InN (F-43m) | B3LYP | computed E_g: 0.67 eV; vs experiment: band gap = 0.61 eV (zincblende, direct)
Zn3Cd2S3Te2 (R3m), +1% (11-20) biaxial strain | CHGNet 0.3.0+D3(BJ) (machine-learned potential) | ΔE vs. the undeformed cell: 0.649 meV/atom | mean in-plane stress σ_∥ (positive = tensile): 0.463 GPa
HfSi2O6 (C2) | GW (G0W0 from PBE) | computed smallest valence-to-conduction band gap at the same k-point: 7.606 eV
vacancy-ordered double perovskite Rb2TeCl6 (Fm-3m) | GW (G0W0 from PBE) | computed E_g: 4.36 eV; vs experiment: optical gap = 2.38 eV (300 K, diffuse reflectance)
ZnCdSn2O6 (R3) | MACE-MPA-0 (machine-learned potential) | incompressibility: 129 GPa
Au (I4/mmm) | PW91 | computed E_g: 0.00 eV; vs experiment: Au (phase not stated): band gap = 0 eV (a metal, no gap)
Mo6AgS8 (R-3), -0.75% uniaxial strain along [1-100] | PET-MAD-S 1.6 (machine-learned potential) | ΔE vs. the undeformed cell: 0.157 meV/atom | tension-positive uniaxial stress: -0.347 GPa
NaZnVO4 (Cmcm) | PBE+U | maximum atom-resolved spin moment: 0.000 μ_B
ZrTiSr2O6 (P4/mmm) | PBEsol | lattice parameter along the a axis: 4.036 angstrom | c-axis lattice parameter: 8.002 angstrom | volumetric mass density: 5.228 g/cm³ | average nearest-neighbor distance: 2.134 angstrom
WMo (Cmmm), +0.8% uniaxial strain along [001] | EAM (force field) | atomic volume: 15.9 Å³/atom
MnLa2Ba2O6 (I4/mmm), -0.5% uniaxial deformation along [110] | MACE-MPA-0 (machine-learned potential) | atomic volume: 17.5 Å³/atom
Nb2PbS (Imm2) | SevenNet-0 (machine-learned potential) | formation energy: -0.30 eV/atom
SnO (Pmn21), -3% (010) biaxial strain | r²SCAN+rVV10 | computed smallest valence-to-conduction band gap at the same k-point: 2.104 eV; vs experiment: unstrained SnO (P4/nmm): smallest direct gap = 2.5 eV
Al2Zn (P-3m1) | r2SCAN | atomic volume: 15.5 Å³/atom
NiIrSi4 (R-3m) | PET-OMat-S (machine-learned potential) | formation energy: -0.41 eV/atom
BaZrO2Cl2 (P4mm) | PBEsol | electron band mass: 0.72 mₑ
MoW2S3Se3, nanosheet | PBE | lattice parameter along the a axis: 3.254 angstrom | unit-cell parameter b: 16.87 angstrom | average nearest-neighbor distance: 2.455 angstrom | vertical distance between the top and bottom atoms: 3.434 angstrom | minimum first-shell distance around S: 2.403 angstrom | maximum first-shell bond length around sulfur: 2.427 angstrom
GaCuO2 (P3m1) | PBE+U+D3(BJ) | DOS near E_F (about ±0.2 eV): 0.262 states/eV per atom | average band velocity magnitude at E_F: 1.906 10⁵ m/s | spin polarization near the Fermi level: -60.64 % | maximum atom-resolved spin moment: 0.135 μ_B
TaScO4 (Pc) | LDA | lowest optical phonon frequency at Γ (imaginary shown as negative): 135.2 1/cm
AlGaO3 (R3c), (0001) biaxial strain, ε_∥ = +1%, ε_⊥ = 0 | LDA | electron band mass: 0.34 mₑ
Ge2N2O (Cmc21), -1.2% uniaxial deformation along [001] | GLLB-SC | computed smallest valence-to-conduction band gap at the same k-point: 4.568 eV
MoTi2ZrN4 (R3m), at 4.5 GPa | PBE | DOS near E_F (about ±0.2 eV): 0.454 states/eV per atom
SnInAg6 (P4/mmm), -4.5% (001) biaxial strain | MACE-MPA-0 (machine-learned potential) | atomic volume: 18.7 Å³/atom
MgSn2O3 (Cmme) | rev-vdW-DF2 | formation energy: -1.76 eV/atom
Ti2TaZrSi4 (Cmmm) | PBEsol | atomic volume: 15.4 Å³/atom
GdLuTe2 (R-3m) | PBEsol (remark: doubtful) | DOS near E_F (about ±0.2 eV): 0.976 states/eV per atom | spin polarization near the Fermi level: -48.36 %
Nb3Sr2BaO9 (P4/mmm), -2.25% (001) biaxial strain | PBEsol (remark: doubtful) | DOS near E_F (about ±0.4 eV): 0.226 states/eV per atom | ΔE vs. the undeformed cell: 17.90 meV/atom
Mg2CsRbF6 (P4/mmm) | PET-MAD-S 1.6 (machine-learned potential) | atomic volume: 14.1 Å³/atom
Ga2SeTe2, sheet | PBE | average nearest-neighbor distance: 2.703 angstrom | vertical distance between the top and bottom atoms: 6.668 angstrom | lattice parameter along the a axis: 3.911 angstrom | mean Ga-site bond distance (CN = 6): 2.820 angstrom
CoKAsO4 (R-3) | PBE+U | net magnetization: 0.43 μB per atom; vs experiment: saturation moment per atom = 0.3143 μB (powder, in a saturating field, 2 K, SQUID magnetisation)
Zn3Hg2CdO6 (Cm), +3% (100) biaxial strain | PBEsol | lattice parameter along the a axis: 18.08 angstrom | unit-cell parameter b: 3.450 angstrom | c-axis lattice parameter: 5.579 angstrom | volumetric mass density: 7.689 g/cm³ | average nearest-neighbor distance: 2.048 angstrom | minimum first-shell distance around Cd: 2.165 angstrom
In2Ca3P4 (Pnnm) | PBEsol | formation energy: -0.84 eV/atom